r2SCAN predicts that a neutral In monovacancy (site 3 of 4) in monoclinic ordered In<sub>0.5</sub>Ga<sub>0.5</sub>P<sub>0.25</sub>Sb<sub>0.75</sub> (No. 8) (cell size N<sub>atoms</sub> = 48) has a calculated gap between the highest occupied and lowest unoccupied levels of 0.000 eV. r2SCAN gives the (11-20) facet of rhombohedral La1 Sc1 Se2 (No. 166) (7.9 Å thick layer) a density of states N(E) averaged over approximately E<sub>F</sub> ± 0.2 eV of 0.678 states/eV per atom. vdW-DF3-opt1 gives the (11-20) surface of Ti3TaIn2C2 (P3m1) (6.2 Å film) a density of states N(E) averaged over approximately E<sub>F</sub> ± 0.2 eV of 0.730 states/eV per atom. r2SCAN gives a neutral Ba vacancy (site 1 of 3) in Ba3Mn2CoO9 (R3m) (30-atom cell) a mean outward relaxation of the nearest neighbours around the defect of 0.023 Å and a max. displacement of host atoms of 0.144 Å. HSE03 predicts that the (100) facet of orthorhombic Ag3 P1 Te4 (No. 31) (4.3 Å thick layer) has an E<sub>vac</sub> − E<sub>VBM</sub> of 4.93 eV. r2SCAN gives a Sn-on-Ir substitution in A15 Cr<sub>3</sub>Ir (25% Sn substitution) an a-axis lattice constant of 4.657 Å, an average distance from the impurity site to the 12 nearest atoms of 2.685 Å and a change in average atomic volume of 3.015 %. PBEsol gives a neutral O interstitial defect in cubic Br6 Cs2 In1 Na1 (No. 225) (30-atom simulation cell, with respect to the elemental phases) an E<sub>f</sub> of 0.23 eV. LDA predicts that the (110) facet of tetragonal Bi1 Sc1 Se1 (No. 129) (10.8 Å thick layer) (remark: doubtful: it includes the strain energy of another functional's geometry) has an E<sub>surf</sub> of 0.54 J/m². OFR2 predicts that trigonal Mo2 S8 Sn1 W1 (No. 156) has a density of states N(E) averaged over approximately E<sub>F</sub> ± 0.4 eV of 0.071 states/eV per atom. HSE06 gives the (001) facet of monoclinic Ge2 Si1 (No. 10) (film thickness: 9.7 Å, termination: H) a calculated energy gap of 1.60 eV. rVV10 gives a 2D sheet of orthorhombic In1 Sb1 Sn2 Te5 (No. 36) (2-layer-thick film) a mean nearest-neighbor separation of 2.909 Å, a thickness between the outermost atoms of 23.66 Å and a mean interlayer distance of 9.909 Å. r2SCAN predicts that a neutral Ir self-interstitial in monoclinic Ge4 Ir1 Rh3 (No. 6) (32-atom simulation cell, with respect to the elemental phases) has an E<sub>f</sub> of 2.15 eV. BLYP predicts that the (110) facet of cubic Mg1 Rh1 Sc1 Zn1 (No. 216) (11.3 Å thick layer) has an electron work function of 3.45 eV. HSE06 predicts that a Zn-on-Al substitution in monoclinic Al1 Ge7 Hf4 (No. 5) (1 in every 4 substituted) has a density of states N(E) averaged over approximately E<sub>F</sub> ± 0.4 eV of 0.186 states/eV per atom. PBEsol+DMFT predicts that rhombohedral Co1 Cu6 (No. 166) has a largest paramagnetic-state d-shell local moment at long times of 0.896 Bohr magnetons and a largest instantaneous d-electron local moment of 1.611 Bohr magnetons. PBEsol predicts that the (001) facet of orthorhombic Hf1 Mo6 Ta5 (No. 71) (20.4 Å thick layer) has a density of states N(E) averaged over approximately E<sub>F</sub> ± 0.2 eV of 0.853 states/eV per atom. optB88-vdW gives a neutral Te vacancy (site 3 of 7) in CdZn7SeTe7 (Pm) (32-atom cell) a calculated max. energy gap near E<sub>F</sub> of 0.958 eV and a calculated gap between the highest occupied and lowest unoccupied levels of 0.958 eV. AM05 gives a neutral H interstitial defect in rhombohedral Pd3 S8 (No. 148) (cell size N<sub>atoms</sub> = 33) a density of states N(E) averaged over approximately E<sub>F</sub> ± 0.4 eV of 0.476 states/eV per atom. PBEsol predicts that tetragonal Co4 Fe1 Ni4 (No. 139) has a C13 of 190.4 GPa, a C33 of 307.5 GPa, a C44 of 162.5 GPa, a maximum local spin moment of 2.612 Bohr magnetons, a ν<sub>VRH</sub> of 0.294 and a longitudinal sound velocity v<sub>l</sub> (polycrystalline) of 6.383 km s⁻¹. Measurements on Fe (Fm-3m) find a volume of 11.58 Å³/atom (diffraction). MEAM (force field) predicts that cubic iron (Fe) (No. 225) has an atomic volume of 11.8 Å^3/atom. PET-OMat-S (machine-learned potential) predicts that a Cr-on-Si substitution in C54 titanium disilicide (1 in every 24 substituted) has a ΔE<sub>sub</sub> of 1.43 eV. HSE06 gives tetragonal Mo1 Ni2 Si2 (No. 127) a density of states N(E) averaged over approximately E<sub>F</sub> ± 0.4 eV of 0.114 states/eV per atom. HSE06 predicts that Mg substituting for In (site 2 of 3) in CoIn6 (P4/mmm) (1 in 24) has a density of states N(E) averaged over approximately E<sub>F</sub> ± 0.4 eV of 0.481 states/eV per atom. PET-OMAD-S (machine-learned potential) predicts that the (110) facet of tetragonal Ag4 In1 Sc5 (No. 123) (7.2 Å thick layer) has an E<sub>surf</sub> of 1.16 J/m².